First-principles data

ordered Ni2BeGe0.5Si0.5 [No. 123] by r2SCAN, harmonic → minimum optical phonon frequency at q = 0 (r2SCAN, imaginary given as negative) 143 1/cm, highest zone-centre mode frequency from r²SCAN, neglecting LO–TO splitting 419 1/cm, lowest cell-doubling phonon frequency (r2SCAN, negative if imaginary) 54 1/cm, softest unstable phonon frequency calculated with the r2SCAN functional (negative, or 0 if there is none) 0 1/cm, maximum phonon frequency (r2SCAN) 428 1/cm, average phonon frequency (r2SCAN) 246 1/cm
Sc3Zr2N5 [No. 12] by r2SCAN, harmonic → minimum optical phonon frequency at q = 0 (r2SCAN, imaginary given as negative) 177 1/cm, highest zone-centre mode frequency from r²SCAN, neglecting LO–TO splitting 567 1/cm, lowest cell-doubling phonon frequency (r2SCAN, negative if imaginary) 120 1/cm, softest unstable phonon frequency calculated with the r2SCAN functional (negative, or 0 if there is none) 0 1/cm, maximum phonon frequency (r2SCAN) 599 1/cm, average phonon frequency (r2SCAN) 367 1/cm
Ag2Zn2ThSiO4(AsO4)2 [No. 142] by r2SCAN, harmonic → minimum optical phonon frequency at q = 0 (r2SCAN, imaginary given as negative) 48 1/cm, highest zone-centre mode frequency from r²SCAN, neglecting LO–TO splitting 960 1/cm, lowest cell-doubling phonon frequency (r2SCAN, negative if imaginary) 45 1/cm, softest unstable phonon frequency calculated with the r2SCAN functional (negative, or 0 if there is none) 0 1/cm, maximum phonon frequency (r2SCAN) 961 1/cm, average phonon frequency (r2SCAN) 360 1/cm
PdIBr [No. 86] by r2SCAN, harmonic → minimum optical phonon frequency at q = 0 (r2SCAN, imaginary given as negative) -1 1/cm, highest zone-centre mode frequency from r²SCAN, neglecting LO–TO splitting 238 1/cm, lowest cell-doubling phonon frequency (r2SCAN, negative if imaginary) -12 1/cm, softest unstable phonon frequency calculated with the r2SCAN functional (negative, or 0 if there is none) -12 1/cm, maximum phonon frequency (r2SCAN) 240 1/cm
LiCu2Mn5Te8 [P-4m2] by r2SCAN, harmonic → minimum optical phonon frequency at q = 0 (r2SCAN, imaginary given as negative) 35 1/cm, highest zone-centre mode frequency from r²SCAN, neglecting LO–TO splitting 307 1/cm, lowest cell-doubling phonon frequency (r2SCAN, negative if imaginary) 17 1/cm, softest unstable phonon frequency calculated with the r2SCAN functional (negative, or 0 if there is none) 0 1/cm, maximum phonon frequency (r2SCAN) 308 1/cm, average phonon frequency (r2SCAN) 130 1/cm
SiTe2 [No. 14] by r2SCAN, harmonic → minimum optical phonon frequency at q = 0 (r2SCAN, imaginary given as negative) 26 1/cm, highest zone-centre mode frequency from r²SCAN, neglecting LO–TO splitting 405 1/cm, lowest cell-doubling phonon frequency (r2SCAN, negative if imaginary) 16 1/cm, softest unstable phonon frequency calculated with the r2SCAN functional (negative, or 0 if there is none) 0 1/cm, maximum phonon frequency (r2SCAN) 408 1/cm, average phonon frequency (r2SCAN) 169 1/cm
CaMg [No. 221] by r2SCAN, harmonic → minimum optical phonon frequency at q = 0 (r2SCAN, imaginary given as negative) 209 1/cm, highest zone-centre mode frequency from r²SCAN, neglecting LO–TO splitting 209 1/cm, lowest cell-doubling phonon frequency (r2SCAN, negative if imaginary) 53 1/cm, softest unstable phonon frequency calculated with the r2SCAN functional (negative, or 0 if there is none) 0 1/cm, maximum phonon frequency (r2SCAN) 209 1/cm, average phonon frequency (r2SCAN) 141 1/cm
TaC [No. 194] by r2SCAN, harmonic → minimum optical phonon frequency at q = 0 (r2SCAN, imaginary given as negative) 46 1/cm, highest zone-centre mode frequency from r²SCAN, neglecting LO–TO splitting 704 1/cm, lowest cell-doubling phonon frequency (r2SCAN, negative if imaginary) 30 1/cm, softest unstable phonon frequency calculated with the r2SCAN functional (negative, or 0 if there is none) 0 1/cm, maximum phonon frequency (r2SCAN) 704 1/cm, average phonon frequency (r2SCAN) 378 1/cm
Rh3B2 [No. 167] by r2SCAN, harmonic → minimum optical phonon frequency at q = 0 (r2SCAN, imaginary given as negative) 105 1/cm, highest zone-centre mode frequency from r²SCAN, neglecting LO–TO splitting 621 1/cm, lowest cell-doubling phonon frequency (r2SCAN, negative if imaginary) 56 1/cm, softest unstable phonon frequency calculated with the r2SCAN functional (negative, or 0 if there is none) 0 1/cm, maximum phonon frequency (r2SCAN) 644 1/cm, average phonon frequency (r2SCAN) 305 1/cm
Lu2O2(SO4) [No. 15] by r2SCAN, harmonic → minimum optical phonon frequency at q = 0 (r2SCAN, imaginary given as negative) 72 1/cm, highest zone-centre mode frequency from r²SCAN, neglecting LO–TO splitting 1187 1/cm, lowest cell-doubling phonon frequency (r2SCAN, negative if imaginary) 44 1/cm, softest unstable phonon frequency calculated with the r2SCAN functional (negative, or 0 if there is none) 0 1/cm, maximum phonon frequency (r2SCAN) 1251 1/cm, average phonon frequency (r2SCAN) 441 1/cm
Ti3O5 [No. 12] by r2SCAN, harmonic → minimum optical phonon frequency at q = 0 (r2SCAN, imaginary given as negative) 199 1/cm, highest zone-centre mode frequency from r²SCAN, neglecting LO–TO splitting 670 1/cm, lowest cell-doubling phonon frequency (r2SCAN, negative if imaginary) -15 1/cm, softest unstable phonon frequency calculated with the r2SCAN functional (negative, or 0 if there is none) -15 1/cm, maximum phonon frequency (r2SCAN) 687 1/cm
CsZnScS3 [Cmcm] by r2SCAN+rVV10, harmonic → minimum optical phonon frequency at q = 0 (r2SCAN, imaginary given as negative) 47 1/cm, highest zone-centre mode frequency from r²SCAN, neglecting LO–TO splitting 349 1/cm, lowest cell-doubling phonon frequency (r2SCAN, negative if imaginary) 36 1/cm, softest unstable phonon frequency calculated with the r2SCAN functional (negative, or 0 if there is none) 0 1/cm, maximum phonon frequency (r2SCAN) 367 1/cm, average phonon frequency (r2SCAN) 189 1/cm
Zn3H2I4 [No. 43] by r2SCAN, harmonic → minimum optical phonon frequency at q = 0 (r2SCAN, imaginary given as negative) 14 1/cm, highest zone-centre mode frequency from r²SCAN, neglecting LO–TO splitting 1844 1/cm, lowest cell-doubling phonon frequency (r2SCAN, negative if imaginary) -2 1/cm, softest unstable phonon frequency calculated with the r2SCAN functional (negative, or 0 if there is none) -11 1/cm, maximum phonon frequency (r2SCAN) 1844 1/cm
CuZnS2 [No. 160] by r2SCAN, harmonic → minimum optical phonon frequency at q = 0 (r2SCAN, imaginary given as negative) 73 1/cm, highest zone-centre mode frequency from r²SCAN, neglecting LO–TO splitting 324 1/cm, lowest cell-doubling phonon frequency (r2SCAN, negative if imaginary) 52 1/cm, softest unstable phonon frequency calculated with the r2SCAN functional (negative, or 0 if there is none) 0 1/cm, maximum phonon frequency (r2SCAN) 346 1/cm, average phonon frequency (r2SCAN) 209 1/cm
MgAl2O4 spinel [No. 227] by r2SCAN, harmonic → minimum optical phonon frequency at q = 0 (r2SCAN, imaginary given as negative) 266 1/cm, highest zone-centre mode frequency from r²SCAN, neglecting LO–TO splitting 769 1/cm, lowest cell-doubling phonon frequency (r2SCAN, negative if imaginary) 143 1/cm, softest unstable phonon frequency calculated with the r2SCAN functional (negative, or 0 if there is none) 0 1/cm, maximum phonon frequency (r2SCAN) 855 1/cm, average phonon frequency (r2SCAN) 473 1/cm; vs observed: highest zone-centre phonon 768 cm⁻¹ (cubic spinel, single crystal, confocal Raman)
AcZnAsO [P4/nmm] by r2SCAN, harmonic → minimum optical phonon frequency at q = 0 (r2SCAN, imaginary given as negative) 57 1/cm, highest zone-centre mode frequency from r²SCAN, neglecting LO–TO splitting 423 1/cm, lowest cell-doubling phonon frequency (r2SCAN, negative if imaginary) 29 1/cm, softest unstable phonon frequency calculated with the r2SCAN functional (negative, or 0 if there is none) 0 1/cm, maximum phonon frequency (r2SCAN) 519 1/cm, average phonon frequency (r2SCAN) 184 1/cm
Ca2Pd6H [No. 225] by r2SCAN, harmonic → minimum optical phonon frequency at q = 0 (r2SCAN, imaginary given as negative) -95 1/cm, highest zone-centre mode frequency from r²SCAN, neglecting LO–TO splitting 227 1/cm, lowest cell-doubling phonon frequency (r2SCAN, negative if imaginary) -168 1/cm, softest unstable phonon frequency calculated with the r2SCAN functional (negative, or 0 if there is none) -168 1/cm, maximum phonon frequency (r2SCAN) 231 1/cm
HfGeC6 [P63mc] by r2SCAN, harmonic → minimum optical phonon frequency at q = 0 (r2SCAN, imaginary given as negative) 50 1/cm, highest zone-centre mode frequency from r²SCAN, neglecting LO–TO splitting 1986 1/cm, lowest cell-doubling phonon frequency (r2SCAN, negative if imaginary) 19 1/cm, softest unstable phonon frequency calculated with the r2SCAN functional (negative, or 0 if there is none) 0 1/cm, maximum phonon frequency (r2SCAN) 1990 1/cm, average phonon frequency (r2SCAN) 494 1/cm
Cu4Zn3Al [Im-3m] by r2SCAN, harmonic → minimum optical phonon frequency at q = 0 (r2SCAN, imaginary given as negative) 23 1/cm, highest zone-centre mode frequency from r²SCAN, neglecting LO–TO splitting 306 1/cm, lowest cell-doubling phonon frequency (r2SCAN, negative if imaginary) 33 1/cm, softest unstable phonon frequency calculated with the r2SCAN functional (negative, or 0 if there is none) 0 1/cm, maximum phonon frequency (r2SCAN) 306 1/cm, average phonon frequency (r2SCAN) 163 1/cm
InGa5N6 [P-4m2] by r2SCAN, harmonic → minimum optical phonon frequency at q = 0 (r2SCAN, imaginary given as negative) 90 1/cm, highest zone-centre mode frequency from r²SCAN, neglecting LO–TO splitting 703 1/cm, lowest cell-doubling phonon frequency (r2SCAN, negative if imaginary) 51 1/cm, softest unstable phonon frequency calculated with the r2SCAN functional (negative, or 0 if there is none) 0 1/cm, maximum phonon frequency (r2SCAN) 711 1/cm, average phonon frequency (r2SCAN) 404 1/cm
MgTe [No. 194], element: Te by r2SCAN+rVV10, harmonic → minimum optical phonon frequency at q = 0 (r2SCAN, imaginary given as negative) 47 1/cm, highest zone-centre mode frequency from r²SCAN, neglecting LO–TO splitting 299 1/cm, lowest cell-doubling phonon frequency (r2SCAN, negative if imaginary) 28 1/cm, softest unstable phonon frequency calculated with the r2SCAN functional (negative, or 0 if there is none) 0 1/cm, maximum phonon frequency (r2SCAN) 299 1/cm, average phonon frequency (r2SCAN) 137 1/cm
MgAl3 [No. 166] by r2SCAN, harmonic → minimum optical phonon frequency at q = 0 (r2SCAN, imaginary given as negative) 118 1/cm, highest zone-centre mode frequency from r²SCAN, neglecting LO–TO splitting 326 1/cm, lowest cell-doubling phonon frequency (r2SCAN, negative if imaginary) 60 1/cm, softest unstable phonon frequency calculated with the r2SCAN functional (negative, or 0 if there is none) 0 1/cm, maximum phonon frequency (r2SCAN) 354 1/cm, average phonon frequency (r2SCAN) 211 1/cm
Tb11CdAuGe8Si3O42 [No. 164], element: Ge by r2SCAN, harmonic → minimum optical phonon frequency at q = 0 (r2SCAN, imaginary given as negative) 46 1/cm, highest zone-centre mode frequency from r²SCAN, neglecting LO–TO splitting 833 1/cm, lowest cell-doubling phonon frequency (r2SCAN, negative if imaginary) 36 1/cm, softest unstable phonon frequency calculated with the r2SCAN functional (negative, or 0 if there is none) 0 1/cm, maximum phonon frequency (r2SCAN) 848 1/cm, average phonon frequency (r2SCAN) 388 1/cm
Ti3N5 [No. 129] by r2SCAN, harmonic → minimum optical phonon frequency at q = 0 (r2SCAN, imaginary given as negative) 42 1/cm, highest zone-centre mode frequency from r²SCAN, neglecting LO–TO splitting 2114 1/cm, lowest cell-doubling phonon frequency (r2SCAN, negative if imaginary) 24 1/cm, softest unstable phonon frequency calculated with the r2SCAN functional (negative, or 0 if there is none) 0 1/cm, maximum phonon frequency (r2SCAN) 2114 1/cm, average phonon frequency (r2SCAN) 433 1/cm